When the Fe-Co-Rh-Pd compound Fe$_5$CoRhPd$_3$ (#99) is calculated with PET-OMat-S (machine-learned potential), the bulk modulus is 152 GPa.

We ran PBE on Pt$_4$GeSi$_3$ (#6) and found that its atomic volume is 15.8 Å³/atom.

We ran PBE+D3 on a substitutional lead impurity at the bismuth site (Pb$_{\mathrm{Bi}}$) (site 1 of 2) in bismuth selenide Bi$_3$Se$_4$ (#166) (sublattice concentration 1/12) (remark: doubtful) and found that its density of states within about 0.4 eV of the Fermi energy is 0.296 states/eV per atom.

When the (100) surface of rutile GeO2 (P42/mnm) (13.3 Å film) is calculated with r2SCAN, the calculated min. direct gap is 2.827 eV. Measurements on bulk GeO2 (rutile, P42/mnm) find a band gap of 4.68 eV.

When Ga4ScAlN6 (Cm) is calculated with PBE, the effective mass of electrons is 0.21 m_0.

We ran r2SCAN on a substitutional silver impurity at the nickel site (Ag$_{\mathrm{Ni}}$) (site 2 of 2) in iridium platinum nickel silicide IrPtNi$_2$Si$_4$ (#6) (sublattice concentration 1/8) and found that its substitution energy is 2.07 eV.

When a substitutional phosphorus impurity at the sulfur site (P$_{\mathrm{S}}$) (site 1 of 2) in 4H-ZnS (sublattice concentration 1/16) is calculated with HSE03 (remark: doubtful), the net magnetic moment of the simulation cell (spin only) is 0.000 μ_B and the largest on-site spin moment is 0.000 μ_B.

We ran PBE+D3(BJ) on a neutral copper interstitial (Cu$_{\mathrm{i}}$) in Al$_4$Se$_3$S (#156) (32-atom cell, μ$_i$ = μ$_i$(pure element)) and found that its defect formation energy is 1.02 eV.

We ran HSE06@PBE on the (001) facet of tin sulfide SnS$_2$ (#227) (5.3 Å thick) and found that its conduction band minimum below the vacuum level is 4.57 eV. Experiment gives SnS2 (2H polytype, hexagonal layered, P-3m1) an electron affinity of 4.16 eV (single crystal, (001) face, 300 K, IPES and XPS secondary electron cut-off).

When a substitutional tungsten impurity at the bismuth site (W$_{\mathrm{Bi}}$) in maslovite (PtBiTe) (x_W = 12.5%) is calculated with PBEsol, the density of states within about 0.4 eV of the Fermi energy is 0.491 states/eV per atom.

When a substitutional gallium impurity at the aluminum site (Ga$_{\mathrm{Al}}$) in V-Al compound VAl (#123) (x_Ga = 12.5%) is calculated with PBE, the density of states within about 0.4 eV of the Fermi energy is 0.763 states/eV per atom.

When the La-Pd-Cd-Pb compound La$_2$Pd$_4$CdPb (#164) is calculated with PET-MAD-S 1.6 (machine-learned potential), the lowest zone-center optical phonon frequency (negative if imaginary) is 47.82 cm^-1.

We ran PBE+U+D3(BJ) on the (110) surface of Cu4OS (P-43m) (9.6 Å film) (remark: doubtful: it includes the strain energy of another functional's geometry) and found that its surface energy is 0.68 J/m².

We ran PBE on a neutral missing fluorine atom (V$_{\mathrm{F}}$) (next to 6 F and 3 Lu) in lutetium fluoride LuF$_3$ (#165) (F-rich environment, 24 atoms per supercell) and found that its defect formation energy is 6.04 eV.

We ran PBE on the (11$\bar{2}$0) facet of titanium oxide TiO$_2$ (#180) (6.7 Å thick) and found that its VBM depth below vacuum is 6.84 eV. When TiO2 (phase not stated) is measured, the ionisation energy is 7.3 eV.

We ran PBEsol on the Ru-Rh compound Ru$_3$Rh (#221) and found that its theoretical density is 12.60 g/cm³, its mean nearest-neighbor separation is 2.665 angstrom, its cell parameter a is 3.769 angstrom, its average bond length from Ru to its 12 closest atoms is 2.665 angstrom and its average bond length from Rh to its 12 closest atoms is 2.665 angstrom.

When a substitutional phosphorus impurity at the selenium site (P$_{\mathrm{Se}}$) (site 1 of 4) in SiSSe (#1) (x_P = 25%) is calculated with HSE06@PBE, the calculated energy of the lowest unoccupied state relative to the highest occupied state is 1.306 eV, the net magnetic moment of the simulation cell (spin only) is 1 μ_B and the largest on-site spin moment is 0.259 μ_B.

When the hafnium tantalum selenide HfTa$_3$Se$_8$ (#47) is calculated with PBE (remark: doubtful: it includes the strain energy of another functional's geometry), the formation enthalpy is -0.70 eV atom⁻¹.

When the (110) surface of TaNbC2 (P4/mmm) (6.7 Å film) is calculated with PBEsol, the work function is 3.57 eV.

We ran LDA on a two-dimensional (2D) nanosheet of PtPBr (#156) (layer number N = 1) (remark: doubtful) and found that its VBM depth below vacuum is 6.04 eV.

We ran PBE0+D4 on the beryllium zinc oxide Be$_5$ZnO$_6$ (#8) and found that its calculated maximum gap around the Fermi energy is 7.360 eV and its calculated energy of the lowest unoccupied state relative to the highest occupied state is 7.360 eV.

When a sheet of β-HfNBr (R-3m) (3 layers) is calculated with PBE+D3(BJ), the conduction band minimum below the vacuum level is 4.20 eV.

When the (11$\bar{2}$0) facet of gallium aluminum nitride GaAl$_2$N$_3$ (#156) (7.8 Å thick) is calculated with PET-OMat-S+D3(BJ) (machine-learned potential), the surface energy is 2.53 J/m².

We ran PBE on monoclinic AlNbO$_4$ (001) (#12) (18.5 Å thick) (remark: doubtful: it includes the strain energy of another functional's geometry) and found that its surface energy is 0.57 J/m².

We ran optB88-vdW on a two-dimensional (2D) nanosheet of BN (#187) (number of layers: 4) and found that its calculated min. direct gap is 4.520 eV. Experimentally, BN (hexagonal (layered), P63/mmc) has a smallest direct gap of 6.42 eV (film, 300 K, photocurrent excitation spectroscopy).

When a two-dimensional (2D) nanosheet of MgH$_4$ZnO$_4$ (#10) (layer number N = 1) is calculated with r²SCAN+D3(BJ), the conduction band minimum below the vacuum level is 0.94 eV.

We ran LDA on SnSSe (110) (#74) (10.6 Å thick) and found that its VBM depth below vacuum is 6.02 eV.

When the (001) facet of Hf-Sn compound HfSn (#198) (11.2 Å thick) is calculated with PBE, the work function is 3.90 eV.

We ran PET-OMat-S (machine-learned potential) on the Ag-Cu-Sn compound Ag$_3$CuSn$_2$ (#71) and found that its formation enthalpy is 0.04 eV atom⁻¹.

We ran MACE-MPA-0 (machine-learned potential) on the Rh-Co compound RhCo$_2$ (#71) and found that its lowest zone-center optical phonon frequency (negative if imaginary) is 145.3 cm^-1.

When a neutral oxygen interstitial (O$_{\mathrm{i}}$) in tin iridium oxide SnIrO$_4$ (#109) (24-atom cell, μ$_i$ = μ$_i$(pure element)) is calculated with PBE (remark: doubtful: it includes the strain energy of another functional's geometry), the defect formation energy is 3.03 eV.

We ran PBE+D4 on a two-dimensional (2D) nanosheet of In$_2$TeSe (#160) (number of layers: 2) (remark: doubtful) and found that its conduction band minimum below the vacuum level is 4.25 eV.